Simulation summary

According to N12, AuCuLaMg in #160 (fixed MgLaPtAu cell) has an average DOS within approximately ±0.2 eV of the Fermi level of 0.712 states/eV per atom and an avg. Fermi velocity v_F of 4.580 10⁵ m/s.
According to HSE06+D3(BJ), Mo2WTaS8 in #156 (biaxially strained by +1.5% in the (0001) plane) has a V/N of 17.5 Å3/atom.
At the PET-OMat-S (machine-learned potential) level, LuLa3O6 in #156 (under uniaxial strain of +1.2% in the [0001] direction) shows a total energy per atom referenced to zero strain of 0.595 meV atom⁻¹ and a longitudinal stress in uniaxial tension (+) or compression (−) of 1.042 GPa.
At the r²SCAN level, GaIn2Y6P3 in #12 shows a d_min(Y–first shell) of 2.767 Å and a maximum distance from Y to its first-shell neighbors of 3.200 Å.
According to SevenNet-0 (machine-learned potential), Sn5SeTe4 in #166 has a lowest optical-branch frequency at the BZ center (negative for an imaginary mode) of -32.67 cm⁻¹.
At the r²SCAN level, AlSc3N4 in #221 (pressure: 6 GPa) (remark: without LO-TO splitting) shows a maximum zone-center phonon frequency (no LO-TO splitting) of 597 cm⁻¹.
At the TM level, SnPb2MgS4 in #10 shows a V/N of 23.4 Å3/atom.
According to PBEsol, L12 SnNi3 in #221 has a V/N of 12.4 Å3/atom. As measured, SnNi3 (Pm-3m) has a volume of 13.03 Å³/atom (diffraction).